We ran PBE+U on SrCeO3 (P3m1) (-3% (0001) biaxial strain) and found that its strain energy per atom is 22.25 meV/atom and its mean in-plane stress (negative in compression) is -7.881 GPa.

We ran PBEsol on TiWCN (P3m1) ([0001] axis strained uniaxially by -2%) and found that its mean transverse strain ε_trans is 0.275 %.

When MnCoNi2 (Pmmm) is calculated with PBE, the near-Fermi-level density of states (DOS, window half-width ≈ 0.4 eV) is 1.258 states/eV per atom and the largest on-site spin moment is 3.100 μ_B.

We ran LDA on Ga3SeS2 (C2/m) (-0.8% (010) biaxial strain) and found that its calculated bandgap energy is 1.1 eV.

We ran PBE on Lu2AgGa (P4/mmm) (6 GPa) and found that its volume is 21 Å³/atom.

We ran rev-vdW-DF2 on VFeS2F2 (Pmm2) (8 GPa) and found that its longest S–X distance (X = first-shell neighbor) is 2.298 Å and its volume change is -13.09 %.

When hcp Ru (P63/mmc) is calculated with EAM (force field), the lowest Γ-point phonon frequency excluding acoustic modes (imaginary reported as negative) is 159.4 cm^-1.

When ordered Mg0.6Zn0.4Se (I4/mmm) (20 GPa) is calculated with PBE, the volume is 17 Å³/atom.

When ordered LaGa0.5Al0.5S3 (P4/mmm) is calculated with PBEsol, the enthalpy of formation is -1.3 eV per atom.

When CrTaO4 (I41md) is calculated with PBEsol (remark: doubtful), the conduction-band effective mass is 0.92 m0.

When ordered K0.5Li0.5NbO3 (R32) is calculated with PBE, the calculated bandgap energy is 2.0 eV.

When rhombohedral Sb2Se3 is calculated with PBE+D3(BJ) (remark: without LO-TO splitting), the maximum zone-center phonon frequency (no LO-TO splitting) is 207 cm^-1. As measured, Sb2Se3 (Pnma) has a highest zone-centre phonon of 213 cm⁻¹ (at 300 K, by Raman spectroscopy, on a single crystal).